| Crystal | Space group | Case | Method | Remark | Result | expt. |
|---|---|---|---|---|---|---|
| Pb3Sc6Cd2Mg | C2/m, no. 12 | - | PBEsol | - | elastic Debye temperature 259.6 K | - |
| Hf3VS4Te4 | P3m1, no. 156 | - | rVV10 | - | calculated band gap 0.00 eV | - |
| Mo3NbS7Se | Cm, no. 8 | - | r2SCAN+SOC | - | density of states within about 0.4 eV of the Fermi level 0.277 states/eV per atom | - |
| hcp Cu | P63/mmc, no. 194 | +4.5% equibiaxial strain in (0001) | GFN1-xTB (tight binding) | - | energy relative to the unstrained cell 15.63 meV/atom; mean in-plane stress, positive in tension 3.612 GPa | - |
| CAuClSe | Cmcm, no. 63 | - | TASK | - | mean electron mass 0.99 electron masses | - |
| Pd2PuSi2 | I4/mmm, no. 139 | (110) plane strained biaxially by +2.4%, remaining dimensions unchanged | PET-OMat-S (machine-learned potential) | - | energy relative to the unstrained cell 17.71 meV/atom; mean in-plane stress, positive in tension 6.457 GPa | - |
| Ir2FeCd | Fm-3m, no. 225 | - | HSE06 | - | calculated band gap 0.00 eV | - |
| zinc-blende MgSe | - | - | PBEsol+D3 | - | mean electron mass 0.19 electron masses | - |
| AlNb4C3 | P63/mmc, no. 194 | - | r²SCAN | - | energy of formation -0.70 eV per atom | - |
| PbSnPd4YMg | C2/m, no. 12 | at a pressure of 5 GPa | r²SCAN | - | volume 17.8 Å³ per atom | - |
| Ti2ZrTaW4Si4 | Amm2 | on the lattice of Hf2ZrTaW4Si4 | r²SCAN | - | elastic Debye temperature 416.6 K | - |
| NiW4MoTa6 | Imm2, no. 44 | - | BEEF-vdW | - | density of states within about 0.4 eV of the Fermi level 0.766 states/eV per atom | - |
| ZnCa2O3 | Immm, no. 71 | - | rigid-ion Morse (force field) | - | lowest optical phonon at the zone centre (negative if imaginary) -146.5 cm⁻¹ | - |
| Pt9MnZr2 | P4/mmm, no. 123 | - | PBEsol | without LO-TO splitting | top optical phonon 215 cm⁻¹ | - |
| BaIrGeO6 | P312 | +2% biaxial strain in the (0001) plane | vdW-DF-C09 | - | density of states within about 0.2 eV of the Fermi level 0.673 states/eV per atom; spin polarisation near the Fermi level 33.27 %; largest spin moment on one atom 0.761 μB | - |
| MnCdSi | P4/nmm, no. 129 | - | HSE06 | - | density of states within about 0.4 eV of the Fermi level 0.259 states/eV per atom; largest spin moment on one atom 4.198 μB | - |
| Ga4Al3PAs6 | R3m | - | LDA | - | calculated smallest direct gap 0.799 eV | - |
| SnCu4SiS6 | Cm, no. 8 | - | CAM-B3LYP | - | calculated band gap 3.39 eV | Cu2Sn0.5Si0.5S3 (alloy, Cc): band gap 1.4 eV |
| NbTiHfN3 | P3m1, no. 156 | - | LDA | - | density of states within about 0.2 eV of the Fermi level 0.388 states/eV per atom | - |
| WO2 | Fm-3m, no. 225 | - | r²SCAN | - | volume 9.9 Å³ per atom | WO2 (P21/c): volume 11.09 Å³/atom (diffraction) |
| Fe2CoMn3 | P2/m | -1.5% biaxial strain in the (010) plane, other dimensions held | PBEsol | - | mean distance to the nearest neighbour 2.384 Å; shortest distance from Co to its first shell of neighbours 2.395 Å; longest distance from Co to its first shell of neighbours 2.423 Å | - |
| AlCdAgTe3 | Cm, no. 8 | -0.8% equibiaxial strain in (001) | LDA | - | calculated band gap 0.35 eV | - |
| Zn2CdMg3Te6 | Cm, no. 8 | - | r2SCAN+rVV10 | - | calculated band gap 2.06 eV | - |
| Cu4Co3Fe3 | P3m1, no. 156 | - | MACE-MPA-0 (machine-learned potential) | - | shear modulus (Hill average) 45.60 GPa; Young's modulus (Hill average) 122.5 GPa; elastic constant C11 202.5 GPa; elastic constant C12 124.6 GPa; elastic constant C13 68.74 GPa; elastic constant C33 239.6 GPa | - |
| Ni2PtCo3 | P2/m, no. 10 | uniaxially strained by +2.25% along [010] | HSE06 | - | calculated band gap 0.00 eV | - |
| Co2O | Pnnm, no. 58 | - | RPA@PBEsol | doubtful: it includes the strain energy of another functional's geometry | energy of formation -0.26 eV per atom | - |
| CuYBaS3 | Cmcm, no. 63 | - | PBEsol | - | energy of formation -1.79 eV per atom | - |
| 6R-TaSe2 | - | - | HSEsol | - | calculated band gap 0.00 eV | TaSe2 (P63/mmc): band gap 0 eV (a metal, no gap) |
| δ-TaN | Fm-3m, no. 225 | - | PBEsol+SOC | doubtful | mean Fermi velocity 9.410 10⁵ m/s | - |
| AgPd2Cr | P4/mmm, no. 123 | - | rVV10 | - | volume 15.9 Å³ per atom | - |
| BiGaAg2GeO6 | C2, no. 5 | - | MACE-MPA-0 (machine-learned potential) | - | energy of formation -1.22 eV per atom | - |
| C6H4S4 | P-1 | at 1.5 GPa | r2SCAN+rVV10 | doubtful | mean electron mass 2.36 electron masses | - |